Computed values

TaNiP (Pnma) | HSE06 hybrid DFT | calculated band-gap energy 0.00 eV
ordered Ga₀.₂₅Al₀.₇₅N (No. 6), start: r²SCAN | GW (G₀W₀@r²SCAN) | calculated band-gap energy 5.53 eV [measured: Ga0.25Al0.75N (alloy, wurtzite, P63mc): band gap = 5.25 eV (film, 300 K, deep-UV photoluminescence)]
CeRhSb (cerium rhodium antimonide) (No. 62) | r2SCAN meta-GGA | calculated band-gap energy 0.00 eV
CuBe2GaS4 (I-4) | HSE06 hybrid DFT | calculated band-gap energy 3.40 eV
ScB₃O₆ (No. 5) | HSE06 hybrid DFT | calculated band-gap energy 6.23 eV
Sr₂ScTaO₆ (strontium scandium tantalum oxide) (No. 14) | r2SCAN meta-GGA | calculated band-gap energy 4.03 eV
CsLaZnTe3 (Cmcm) | HSE06+D3 | calculated band-gap energy 2.12 eV [measured: band gap = 2.12 eV (orthorhombic, approximate)]
Ga₂Se₃ (gallium selenide) (No. 166) | HSE06 hybrid DFT | calculated band-gap energy 0.12 eV [measured: Ga2Se3 (phase not stated): band gap = 1.98 eV]
MgSbF₅ (No. 15) | DD-r²SCANH with spin-orbit coupling | calculated band-gap energy 8.20 eV
ordered Mg₀.₅Zn₀.₅Te (No. 115) | an optimally tuned hybrid with spin-orbit coupling | calculated band-gap energy 2.90 eV
clinopyroxene CaMgSi₂O₆ | HSE06 hybrid DFT | calculated band-gap energy 6.96 eV
Li₄C₃ (lithium carbide) (No. 12) | DD-RSH-CAM | calculated band-gap energy 2.14 eV
AgCuAl₂O₄ (silver copper aluminum oxide) (No. 187) | HSE06 hybrid DFT | calculated band-gap energy 2.34 eV
Ba2GaGeP (P21/m) | HSE06 hybrid DFT | calculated band-gap energy 0.32 eV
Ti2ZnC (P63/mmc) | DFT-LDA | calculated band-gap energy 0.00 eV
ZnIn₂SnP₄ (zinc indium tin phosphide) (No. 121) | HSE06 hybrid DFT | calculated band-gap energy 1.49 eV